Computed values

## LaNi$_{4}$Ge (space group P$\bar{6}$m2, hexagonal)
r2SCAN meta-GGA results
net magnetic moment: 0.00 μB/atom

## Y$_{2}$Cu$_{2}$In (space group P4/mbm, tetragonal)
a learned potential, at 300 K with vibrations, on a structure that the potential relaxed and DFT didn't results
volume at 300 K with vibrations by a learned potential: 21.09 Å³ per atom

## HfCu$_{2}$Si$_{2}$ (space group I4/mmm, tetragonal)
DFT (PBEsol) results
phonon-limited resistivity at 300 K: 24.5 μΩ cm

## YScAu$_{2}$Sn$_{2}$ (space group P$\bar{4}$m2, tetragonal)
r2SCAN+rVV10 results
mean electron effective mass: 0.45 m_e

## zinc-blende BP (space group F-43m), temperature: 300
r2SCAN meta-GGA results
lattice thermal conductivity in its best direction at 300 K by the Boltzmann equation in r2SCAN: 470.78 W/(m K)
mean lattice thermal conductivity with one isotope of each element at 300 K by the Boltzmann equation in r2SCAN: 524.33 W/(m K)
share of the heat-carrying phonons' scattering that is by four-phonon collisions at 300 K by the Boltzmann equation in r2SCAN: 2 %
free path beyond which half of the heat is carried at 300 K by the Boltzmann equation in r2SCAN: 632.9 nm
lattice thermal conductivity along a at 300 K by the Boltzmann equation in r2SCAN: 470.78 W/(m K)
lattice thermal conductivity along b at 300 K by the Boltzmann equation in r2SCAN: 470.78 W/(m K)
experiment: thermal conductivity = 350 W/(m K) (300 K)

## Na4BaBi2 (space group R-3m)
r2SCAN meta-GGA results
net magnetic moment: 0.00 μB/atom

## NaAgBr2 (space group P4/mmm)
r2SCAN meta-GGA results
formation energy: -1.13 eV/atom

## ZrSCl (space group Pmmn, orthorhombic)
r2SCAN+rVV10 results
least plasma energy over polarisations: 0.86 eV
share of sunlight that a flat surface absorbs: 57 %
plasmonic quality −ε1/ε2 at 633 nm: 0.00
reflectance at 633 nm: 40 %

## ordered Sr$_{0.5}$Ca$_{0.5}$NbO$_{3}$ (space group Pmc2$_{1}$, orthorhombic)
r2SCAN meta-GGA results
formation energy: -3.06 eV/atom

## La$_{4}$GeI$_{5}$ (space group C2/m, monoclinic)
DFT (PBEsol) results
computed band gap: 0.00 eV

## double perovskite Sr2AlTaO6 (space group Fm-3m)
r2SCAN+rVV10 results
net magnetic moment: 0.00 μB/atom

## TiGeO$_{3}$ (space group R$\bar{3}$, rhombohedral)
r2SCAN meta-GGA results
mean electron effective mass: 1.98 m_e

## CaSb$_{2}$O$_{6}$ (space group P321, trigonal)
r2SCAN meta-GGA results
volume: 12.7 Å³/atom
experiment: CaSb2O6 (P-31m): volume = 13.27 Å³/atom (294 K, diffraction)

## BiSbSeS$_{2}$ (space group R3m, rhombohedral)
r2SCAN, of the electrons alone, at long wavelengths results
birefringence: 1.128
refractive index: 3.857

## ReOsB4 (space group Pmma)
r2SCAN meta-GGA results
volume: 9.0 Å³/atom

## ThSe (space group P4/nmm)
r2SCAN meta-GGA results
phonon-limited resistivity at 300 K along the best direction in r2SCAN: 18.75 μΩ cm
ratio of the highest to the lowest resistivity by direction in r2SCAN: 1.53
phonon-limited resistivity at 77 K by Ziman's formula in r2SCAN: 4.49 μΩ cm
rise of the phonon-limited resistivity with temperature at 300 K in r2SCAN: 0.344 % per K
Drude lifetime of the electrons at 300 K in r2SCAN: 12.3 fs
plasma energy in r2SCAN: 4.33 eV

## K$_{2}$F$_{3}$ (space group I4/mmm, tetragonal)
r2SCAN+rVV10 results
volume: 18.0 Å³/atom

## Y$_{2}$O$_{2}$(O$_{2}$) (space group P$\bar{3}$m1, trigonal)
HSE06 hybrid DFT results
computed band gap: 4.79 eV

## CdThSe$_{3}$ (space group Cmcm, orthorhombic)
r2SCAN, of the electrons alone, at long wavelengths results
birefringence: 0.144
refractive index: 2.988

## LaZnSn (space group P-6m2)
r2SCAN meta-GGA results
formation energy: -0.72 eV/atom

## La$_{4}$(BH$_{4}$)$_{2}$(BO$_{3}$)$_{3}$(OH) (space group C2, monoclinic)
HSE06, of the electrons alone, at long wavelengths results
birefringence: 0.023
refractive index: 1.779

## ordered CuGa$_{0.5}$Al$_{0.5}$SeS (space group C2, monoclinic)
r2SCAN meta-GGA results
density: 4.62 g/cm³
energy above competing phases: 30 meV/atom
cohesive energy: 3.89 eV/atom

## NaBeAlF$_{6}$ (space group P$\bar{3}$1c, trigonal)
HSE06 hybrid DFT results
computed band gap: 10.51 eV

## MoNiB2 (space group Amm2)
r2SCAN meta-GGA results
net magnetic moment: 0.00 μB/atom